DFT results

1. Ga5AlN6 (space group R3): MACE-MPA-0 (machine-learned potential) elastic constant C44 84.76 GPa, Voigt-Reuss-Hill Poisson ratio ν_VRH 0.234, Vickers hardness (empirical model) 15.50 GPa, speed of sound (longitudinal, polycrystalline) 7.314 km s⁻¹, v_t (polycrystal) 4.311 km s⁻¹, elastic-constant Debye temperature T_D 629.8 K
2. monoclinic hafnium(IV) oxide (space group P21/c): RPBE theoretical band gap 4.12 eV; vs measured: band gap 5.9 eV
3. MnPtPdNi (space group Pmmm): DFT-LDA magnetic moment 1.05 μB/atom
4. ordered Ga0.125Al0.875As (space group P-4m2): DFT (PBEsol) average volume per atom 22.8 A^3/atom
5. lithium tellurite (space group C2/c): HSE06@PBE theoretical direct gap E_g,dir 4.871 eV
6. B2 IrAl (space group Pm-3m): PET-OMat-S (machine-learned potential) Hill shear modulus 102.5 GPa, E_VRH 267.6 GPa, elastic constant C11 327.6 GPa, elastic constant C12 179.2 GPa, elastic constant C44 127.3 GPa
7. zinc-blende indium monoarsenide: DFT-LDA (remark: without LO-TO splitting) highest optical phonon frequency at Γ 214 cm-1; vs measured: highest zone-centre phonon 217 cm⁻¹ (at room temperature, by Raman scattering)
8. PtVGeSi (space group Pm), -3% biaxial strain in the (001) plane: DFT (PBEsol) average volume per atom 14.5 A^3/atom
9. LaNiGa2 (space group Cmmm): DFT (PBE) theoretical band gap 0.00 eV
10. La2Au4ZnGe (space group R-3m): DFT (PBEsol) E_f -0.56 eV per atom
11. Pb3S2Te (space group I4/mmm), -1.5% uniaxial strain along [001], other dimensions held: HSEsol theoretical band gap 0.28 eV
12. Cu3PbO4 (space group Cm), on the lattice of Sn3PbO4: rev-vdW-DF2 electronic DOS in a window of about ±0.2 eV centered on the Fermi energy 0.769 states/eV per atom, electron spin polarization in an energy window around E_F -7.54 %, largest single-site spin moment (m_max) 0.215 Bohr magnetons
13. RuIn2 (space group Fddd): MACE-MPA-0 (machine-learned potential) (remark: without LO-TO splitting) highest optical phonon frequency at Γ 176 cm-1
14. ordered WSe0.5Te1.5 (space group Pm): DFT-LDA electronic DOS in a window of about ±0.4 eV centered on the Fermi energy 0.270 states/eV per atom
15. Zn2HfSnO6 (space group R3), -1.6% biaxial strain in the (10-10) plane: DFT (PBE) unit-cell edge length c 14.18 angstrom, ρ 7.482 g/cm3, mean NN distance 2.003 angstrom, shortest Hf–neighbor distance in the first coordination shell 2.045 angstrom, first-shell Hf bond distance (max.) 2.154 angstrom, ε_zz (z normal to the (10-10) plane) 1.242 %
16. ordered KLi4Ta0.5Nb0.5O5 (space group P1), +1.6% biaxial strain in the (010) plane: optB88-vdW (remark: doubtful) m_e* 5.25 m_0